In the lab, BaCoF4 (Cmc21) shows a = 4.21, b = 14.628, c = 5.852 Å (diffraction, on the paper's own axes).
Task: estimate the PBE result for BaCoF4 (Cmc21).
Answer: cell length a 4.208 Å, b-axis length 14.82 Å and cell length c 5.978 Å

Q: What does PBE give for a neutral Ge-on-Si antisite in GeSiCSn (R3m) (under -2% of biaxial strain in the (0001) plane (on the ordered crystal's own axes), 28-atom cell, from the pure elements)?
A: The defect formation enthalpy ΔH_f is 0.48 eV.

Q: What does RPBE give for substitutional vanadium on the W site in WMoB4 (P-6m2) (25% V substitution)?
A: The D(E) averaged from about 0.4 eV below to about 0.4 eV above E_F is 0.310 states/eV per atom.

Task: estimate the r2SCAN result for the (0001) surface of TaSi (P63/mmc) (4.9 Å film) (remark: doubtful).
Answer: D(E) averaged from about 0.2 eV below to about 0.2 eV above E_F 0.804 states/eV per atom

Q: What does MACE-MPA-0 (machine-learned potential) give for Ti substituting for Cr in a sheet of CrCl3 (1 in 8)?
A: The substitution energy E_sub is -1.78 eV.

Q: What does PET-MAD-S 1.6 (machine-learned potential) give for substitutional In on the Mg site (In(Mg)) in CaMgHf2P4 (P4/mmm) (1 out of 8)?
A: The substitution energy E_sub is 1.36 eV.

Q: What does LAK give for substitutional Zr on the Ba site (Zr(Ba)) in BaN2 (C2/c) (25% Zr substitution)?
A: The D(E) averaged from about 0.4 eV below to about 0.4 eV above E_F is 0.474 states/eV per atom.

As measured, Mn3GaN (cubic, Pm-3m) has an ordered moment of 2.34 μB (for Mn, 4.2 K).
Q: What does LDA give for Mn3GaN (Pm-3m)?
A: The D(E) averaged from about 0.4 eV below to about 0.4 eV above E_F is 0.848 states/eV per atom, the electron spin polarization in an energy window around E_F is -10.61 % and the largest atomic spin magnetic moment is 0.771 Bohr magnetons.

Task: estimate the PBEsol result for the (10-10) facet of Hf2TiC3 (P-3m1) (slab thickness = 11.1 Å).
Answer: D(E) averaged from about 0.2 eV below to about 0.2 eV above E_F 0.468 states/eV per atom

Task: estimate the PBE result for the (010) facet of fergusonite YNbO4 (slab thickness = 11.1 Å).
Answer: E_vac − E_VBM 7.11 eV

Q: What does r2SCAN give for the (100) facet of TaAs2 (C2/m) (slab thickness = 4.1 Å)?
A: The work function φ is 5.22 eV.

In the lab, the (110) surface of Ir (Fm-3m) shows a work function of 5.42 eV (single crystal, (110) face, recommended value from a review of measurements).
Q: What does PBE give for the (110) surface of fcc Ir (Fm-3m) (4.1 Å film)?
A: The work function φ is 4.82 eV.

Q: What does rev-vdW-DF2 give for Fe2PBr (P4mm)?
A: The mean atomic volume is 17.7 Å³/atom.

Experimentally, Bi2Te3 (R-3m) has a = 4.39, c = 30.502 Å (tetradymite-type).
Q: What does PBE+D3(BJ) give for Bi2Te3 (R-3m)?
A: The cell length a is 4.387 Å and the cell length c is 30.26 Å.

Task: estimate the PBE+D3(BJ) result for Ga3Al2As2P3 (Cm).
Answer: calculated electronic band gap 1.50 eV

Q: What does PBEsol give for B20 MnGe (remark: doubtful)?
A: The D(E) averaged from about 0.2 eV below to about 0.2 eV above E_F is 0.451 states/eV per atom and the electron spin polarization in an energy window around E_F is -28.22 %.